Q: What does rev-vdW-DF2 give for CoN2 (space group P-3m1) (on the lattice of CoO2) (remark: without LO-TO splitting)?
A: The highest zone-center phonon is 452 cm-1.

Q: What does PET-OMat-S (machine-learned potential) give for PbGe7 (space group P3m1, trigonal) (remark: without LO-TO splitting)?
A: The highest zone-center phonon is 261 cm-1.

Q: What does SevenNet-l3i5 (machine-learned potential) give for Mg2SnPBr3 (space group P4/mmm, tetragonal) (remark: without LO-TO splitting)?
A: The highest zone-center phonon is 185 cm-1.

Q: What does PBEsol give for Cd2SSe (space group P3m1) (remark: without LO-TO splitting)?
A: The highest zone-center phonon is 264 cm-1.

Task: estimate the LDA result for 4H-germanium (remark: without LO-TO splitting).
Answer: highest zone-center phonon 292 cm-1
Measurements on Ge (diamond, Fd-3m) find a highest zone-centre phonon of 300.6 cm⁻¹ (Raman).

Q: What does SevenNet-0 (machine-learned potential) give for a sheet of bismuth tellurochloride (uniaxial strain εxx = +1.6%, x ∥ shortest lattice vector) (remark: without LO-TO splitting)?
A: The highest zone-center phonon is 171 cm-1.

Q: What does PBE give for Sr2ZrSnO6 (space group I4/m, tetragonal) (remark: without LO-TO splitting)?
A: The highest zone-center phonon is 751 cm-1.

Q: What does GFN1-xTB (tight binding) give for In5BN6 (space group P31m) (remark: without LO-TO splitting)?
A: The highest zone-center phonon is 739 cm-1.

Q: What does r2SCAN+D3(BJ)-ATM give for beta-indium monoselenide (space group P6_3/mmc, hexagonal) (under biaxial strain of -1.5% in the (0001) plane) (remark: without LO-TO splitting)?
A: The highest zone-center phonon is 234 cm-1.
In the lab, unstrained InSe (P63/mmc) shows a highest zone-centre phonon of 226.7 cm⁻¹ (single crystal, Raman).

Task: estimate the PET-OMAD-S (machine-learned potential) result for WS2 (space group P42/mnm) (remark: without LO-TO splitting).
Answer: highest zone-center phonon 499 cm-1
In the lab, WS2 (P63/mmc) shows a highest zone-centre phonon of 438.3 cm⁻¹ (powder, 300 K, infrared reflectance).

Q: What does PBEsol give for Al4PAs3 (space group Pmm2, orthorhombic) (under biaxial strain of +1% in the (001) plane) (remark: without LO-TO splitting)?
A: The highest zone-center phonon is 408 cm-1.

Task: estimate the PET-OMat-S (machine-learned potential) result for CuGaW2O8 (space group P2, monoclinic) (remark: without LO-TO splitting).
Answer: highest zone-center phonon 817 cm-1

Task: estimate the PET-OMAD-S (machine-learned potential) result for wurtzite aluminum phosphide (space group P6_3mc, hexagonal) (+2% uniaxial deformation along [1-100]) (remark: without LO-TO splitting).
Answer: highest zone-center phonon 428 cm-1

Task: estimate the PET-OMat-S (machine-learned potential) result for Au4C3 (space group R-3m) (remark: doubtful: it relaxed to a cell whose proportions differ from the given one's by over 8%; without LO-TO splitting).
Answer: highest zone-center phonon 499 cm-1

Task: estimate the r2SCAN+D3(BJ) result for InAlN2 (space group P3m1, trigonal) (under biaxial strain of +0.5% in the (0001) plane) (remark: without LO-TO splitting).
Answer: highest zone-center phonon 728 cm-1

Task: estimate the PET-MAD-S 1.6 (machine-learned potential) result for CdZnTe2 (space group P3m1) (-0.5% biaxial strain in the (0001) plane) (remark: without LO-TO splitting).
Answer: highest zone-center phonon 176 cm-1

Task: estimate the GFN1-xTB (tight binding) result for zincblende gallium arsenide (space group F-43m, cubic) (+1% uniaxial deformation along [111]) (remark: without LO-TO splitting).
Answer: highest zone-center phonon 212 cm-1
Experimentally, unstrained GaAs (F-43m) has a highest zone-centre phonon of 269.1 cm⁻¹ (polycrystal, 295 K, micro-Raman).

Q: What does PET-OMAD-S (machine-learned potential) give for TaTiSi2 (space group Cmmm, orthorhombic) (+1.6% biaxial strain in (010), no Poisson relaxation) (remark: without LO-TO splitting)?
A: The highest zone-center phonon is 356 cm-1.

Q: What does SevenNet-l3i5 (machine-learned potential) give for Ag2Cu3Se4 (space group P-43m) (remark: without LO-TO splitting)?
A: The highest zone-center phonon is 241 cm-1.

Q: What does r2SCAN give for MgCa2TeO6 (space group Fm-3m) (remark: without LO-TO splitting)?
A: The highest zone-center phonon is 854 cm-1.

Task: estimate the LDA result for Cr2Te3 (space group R-3) (remark: without LO-TO splitting).
Answer: highest zone-center phonon 243 cm-1

Q: What does PBEsol give for half-Heusler TiNiGe (space group F-43m, cubic) (remark: without LO-TO splitting)?
A: The highest zone-center phonon is 289 cm-1.

Task: estimate the PBE result for SnGeSi6 (space group R3m, rhombohedral) (under biaxial strain of +2.4% in the (0001) plane) (remark: without LO-TO splitting).
Answer: highest zone-center phonon 454 cm-1

Task: estimate the PET-OMat-S (machine-learned potential) result for Ca3Ag3P2Sb (space group P-6, hexagonal) (remark: without LO-TO splitting).
Answer: highest zone-center phonon 225 cm-1